Calculated properties

Calculations on ScO2 (scandium dioxide) (space group Fm-3m) with DFT-LDA yield an atomic volume of 10.3 Å3/atom.
Calculations on B4C4La (space group P-6m2) (+2.4% equibiaxial strain in (0001)) with PET-MAD-S 1.6 (machine-learned potential) yield an atomic volume of 13.3 Å3/atom.
Calculations on Ca3SiO5 (tricalcium silicate) (space group I4/mcm) with hybrid DFT (HSE06) yield an atomic volume of 12.3 Å3/atom. When Ca3SiO5 (Cm) is measured, the volume is 13.36 Å³/atom (diffraction).
With DFT (PBEsol), we obtain for YGe (space group P63/mmc) (started as wurtzite) an atomic volume of 30.6 Å3/atom.
Calculations on Si4AsN3O2 (space group Cc) (P1 order with 31% unlike pairs) with DFT (PBEsol) yield an atomic volume of 13.3 Å3/atom.
Calculations on C6H12N2PdS4 (space group P-1) (at p = 6 GPa) with PET-OMat-S+D3(BJ) (machine-learned potential) yield an atomic volume of 8.8 Å3/atom.
Calculations on CsGaCl3 (space group Pm-3m) with optB86b-vdW yield an atomic volume of 27.1 Å3/atom.
Calculations on paraelectric barium aluminate (uniaxially strained by +1.2% along [0001]) with MS2 yield an atomic volume of 14.9 Å3/atom. As measured, unstrained BaAl2O4 (P6322) has a volume of 14.82 Å³/atom (diffraction).
Calculations on Cs3H2F (space group Immm) with r2SCAN+D3(BJ) yield an atomic volume of 29.6 Å3/atom.
Calculations on CuAs2O6 (space group P-1) with DFT (PBEsol) yield an atomic volume of 14.6 Å3/atom.
With hybrid DFT (HSE06), we obtain for NbPd8Ti (space group P4/m) (at p = 2 GPa) an atomic volume of 14.9 Å3/atom.
With rVV10, we obtain for CrCl2 (space group P21) an atomic volume of 22.7 Å3/atom. Experiment gives CrCl2 (Pnnm) a volume of 22.88 Å³/atom (diffraction).
With DFT (PBEsol), we obtain for YAsS (space group Pnma) an atomic volume of 20.0 Å3/atom.
Calculations on Ag2CuNiO4 (space group P2/m) (-0.5% equibiaxial strain in (001)) with CHGNet 0.3.0 (machine-learned potential) yield an atomic volume of 12.2 Å3/atom.
With DFT (r2SCAN), we obtain for PtLi (space group Pmmn) an atomic volume of 14.2 Å3/atom. Experimentally, PtLi (P-6m2) has a volume of 13.62 Å³/atom (diffraction).
Calculations on Pb2SiO4 (space group Pnma) with SevenNet-0 (machine-learned potential) yield an atomic volume of 16.2 Å3/atom. Experiment gives Pb2SiO4 (C2) a volume of 16.01 Å³/atom (diffraction).
Calculations on C12H12Br4CuN2 (space group P-1) (-0.8% biaxial strain in the (100) plane) with r2SCAN+D3(BJ) yield an atomic volume of 12.0 Å3/atom. When unstrained C12H12Br4CuN2 (P-1) is measured, the volume is 12.62 Å³/atom (120 K, diffraction).
With DFT (r2SCAN), we obtain for Co6MoTi (space group Fm-3m) an atomic volume of 11.1 Å3/atom.
Calculations on IrRu6 (space group R-3m) with SG4 yield an atomic volume of 13.5 Å3/atom.
With DFT (PBEsol), we obtain for AgCuPd8 (space group P4/m) an atomic volume of 14.5 Å3/atom.
With DFT (PBEsol), we obtain for Fr2H4Ni (space group I4/mmm) an atomic volume of 23.0 Å3/atom.
Calculations on AgNiRhRu (space group Cmm2) with PET-OMat-S (machine-learned potential) yield an atomic volume of 14.3 Å3/atom.
With DFT (PBEsol), we obtain for GaIr (space group P63/mmc) an atomic volume of 15.8 Å3/atom. As measured, GaIr (Pm-3m) has a volume of 13.55 Å³/atom (diffraction).
Calculations on orthorhombic NiGe (space group Pnma) with PET-OMAD-S (machine-learned potential) yield an atomic volume of 13.1 Å3/atom. As measured, NiGe (Pnma) has a volume of 13.40 Å³/atom (diffraction).
With PET-OMAD-S (machine-learned potential), we obtain for Ge4S3SnTe2 (space group R3m) an atomic volume of 22.9 Å3/atom.
With DFT (PBEsol), we obtain for C49-titanium disilicide an atomic volume of 13.9 Å3/atom. When TiSi2 (Fddd) is measured, the volume is 14.14 Å³/atom (diffraction).
Calculations on H4PdSr2 (space group I4/mmm) with PET-MAD-S 1.6 (machine-learned potential) yield an atomic volume of 14.8 Å3/atom.
Calculations on S7SeSnZn7 (space group P3m1) with PET-MAD-S 1.6 (machine-learned potential) yield an atomic volume of 21.1 Å3/atom.
Calculations on ZnS (zinc sulfide) (space group P63mc) with PET-MAD-S 1.6+D3(BJ) (machine-learned potential) yield an atomic volume of 19.3 Å3/atom. Experiment gives ZnS (P63mc) a volume of 19.78 Å³/atom (16-layer polytype, diffraction).
With DFT (PBEsol), we obtain for CoNiRhRu (space group Cmm2) an atomic volume of 12.4 Å3/atom.
With hybrid DFT (HSE06), we obtain for CrGaPt2 (space group P4/mmm) an atomic volume of 14.8 Å3/atom.
Calculations on F6In2Ti (space group P-3m1) (uniaxially strained by +0.8% along [1-100]) with WC yield an atomic volume of 15.6 Å3/atom.